Calculated properties

In the lab, unstrained BaZnTe2O7 (Ama2) shows a volume of 14.12 Å³/atom (296 K, diffraction). With PBEsol, we obtain for BaZnTe₂O₇ (#40) (biaxially strained by -1% in the (001) plane) a volume of 13.9 Å³/atom.
Calculations on calcium magnesium oxide (#129) with LDA yield a volume of 12.3 Å³/atom.
With SevenNet-l3i5 (machine-learned potential), we obtain for AgCuF₆ (#149) a volume of 12.8 Å³/atom.
Calculations on 2H-YCuO2 (P63/mmc) (+0.8% uniaxial strain along [0001]) with PBEsol+U yield a volume of 15.0 Å³/atom.
Experimentally, GaS (P63/mmc) has a volume of 21.57 Å³/atom (diffraction). With r²SCAN+D3(BJ), we obtain for GaS (Fmm2) a volume of 21.8 Å³/atom.
In experiments on LaN (Fm-3m), the volume is 18.62 Å³/atom (diffraction). With PET-MAD-S 1.6 (machine-learned potential), we obtain for wurtzite LaN (P63mc) (remark: doubtful: it relaxed to a cell whose proportions differ from the given one's by over 8%) a volume of 20.8 Å³/atom.
Calculations on SnGeO₄ (#65) with HSE06 yield a volume of 10.6 Å³/atom.
Calculations on MgSc₂Cu (#123) with LDA yield a volume of 19.1 Å³/atom.
Experimentally, LiI (Fm-3m) has a volume of 27.00 Å³/atom (diffraction). Calculations on LiI (P-3m1) with vdW-DF3-opt1 yield a volume of 31.4 Å³/atom.
Calculations on GaAl₂N₃ (#71) with r2SCAN yield a volume of 8.6 Å³/atom.
Calculations on In₃GaP₃As (#160) with PBEsol yield a volume of 24.7 Å³/atom.
In the lab, SiS2 (I-42d) shows a volume of 21.34 Å³/atom (diffraction). With rev-vdW-DF2, we obtain for SiS2 (Pna21) a volume of 21.4 Å³/atom.
As measured, YAg2In (Fm-3m) has a volume of 20.66 Å³/atom (diffraction). Calculations on YAg2In (Fm-3m) with r²SCAN+SOC yield a volume of 21.0 Å³/atom.
Calculations on Li4ZnCuAl2 (Cmmm) with N12 yield a volume of 14.6 Å³/atom.
Measurements on CsH (Fm-3m) find a volume of 32.40 Å³/atom (diffraction). Calculations on cesium hydride (#194) with LDA yield a volume of 27.8 Å³/atom.
Calculations on TiBiSe₂ (#187) with PBEsol yield a volume of 23.5 Å³/atom.